First-principles data

formula	space group	system	method	remark	result	experiment
chalcopyrite zinc germanium arsenide	#122	-	mBJ	-	average electron effective mass 0.08 m_0	-
LaPd2GaSb	#28	(2,2) superlattice	PBE	-	ΔH_f -0.86 eV/atom	-
iridium dioxide (IrO2)	-	two-dimensional (2D) nanosheet	rev-vdW-DF2	-	work function 6.64 eV	-
TaTiRu2Rh2Co2	Pmmm	2 + 2 superlattice	PBEsol	-	ΔH_f -0.35 eV/atom	-
fcc platinum	-	-	PBE	-	direction-averaged Drude plasma frequency 8.478 eV; direction-averaged ρλ 3.605 10⁻¹⁶ Ω m²	plasma energy = 6.6 eV (300 K, infrared Drude fit)
wurtzite AlAs	P63mc	-	GFN1-xTB (tight binding)	-	volume 21.7 Å3/atom	AlAs (F-43m): volume = 22.67 Å³/atom (diffraction)
LuScPBi	#10	(1,1) superlattice	PET-OMat-S (machine-learned potential)	-	K_0 72 GPa	-
germanium carbide (GeC)	-	two-dimensional (2D) nanosheet, two monolayers in the same orientation, carbon above carbon	revTPSS	-	E_vac − E_CBM 3.15 eV	-
Ti2MoWCN	#44	(1,1) superlattice	PET-OMAD-S (machine-learned potential)	-	ΔH_f -0.72 eV/atom	-
palladium chloride (PdCl2)	#15	-	rev-vdW-DF2	-	calculated density 4.192 g/cm^3; nearest-neighbor distance averaged over all atoms 2.326 Å; a 12.07 Å; lattice parameter b 3.718 Å; c 6.413 Å; angle β between the conventional lattice vectors a and c 102.6 °	PdCl2 (phase not stated): density = 4 g/cm³ (291 K)
gallium antimonide (GaSb)	-	two-dimensional (2D) nanosheet, 2L, θ = 180°, Sb atop Ga	rev-vdW-DF2	-	D(E) averaged from about 0.2 eV below to about 0.2 eV above E_F 0.420 states/eV per atom; bilayer E_bind per unit area 0.467 J/m2	-
Pt2Ni2GeSi3	#6	-	PBE	-	D(E) averaged from about 0.4 eV below to about 0.4 eV above E_F 0.263 states/eV per atom	-
Cd3ZnTeSSe2	Pm	1 + 1 superlattice	Stillinger-Weber (force field)	-	volume 27.1 Å3/atom	-
zirconium(IV) sulfide (ZrS2)	-	two-dimensional (2D) nanosheet, 2L, θ = 180°, S atop Zr	HSE06	doubtful	ionization potential (IP) 7.03 eV	-
ScSbSe2Te	-	two-dimensional (2D) nanosheet	LDA+SOC	doubtful	E_vac − E_CBM 4.48 eV	-
TaNbPSbS2	#8	(1,1) superlattice	MS2	doubtful: the average over energy may be far from the value at the Fermi level itself, and can even change the other way	D(E) averaged from about 0.4 eV below to about 0.4 eV above E_F 0.377 states/eV per atom	-
Sc2GaN3	I4/mmm	-	PBEsol	-	volume 10.7 Å3/atom	-
EuIn2SiGe	#99	(1,1) superlattice	PBEsol	-	ΔH_f -0.09 eV/atom	-
CeYCu2Zn2P4	#6	(1,1) superlattice	PBE	-	magnetization M 0.09 Bohr magnetons per atom	-
AlGaPAs	#160	(1,1) superlattice	PBEsol	doubtful	one-third of the trace of the high-frequency dielectric tensor 10.34; static refractive index n(0) averaged over directions 3.216	-
NbSe2	-	sheet, two layers, turned 180°, Se over a hollow	LDA	-	D(E) averaged from about 0.2 eV below to about 0.2 eV above E_F 0.866 states/eV per atom	-
PbSnTeSe	#123	-	r2SCAN+rVV10	doubtful: it includes the strain energy of another functional's geometry	ΔH_f -0.44 eV/atom	-
CdMgZn2Se4	#111	-	GLLB-SC	-	theoretical band-gap energy 2.38 eV	-
InBPSb	#156	-	PET-MAD-S 1.6 (machine-learned potential)	-	K_0 77 GPa	-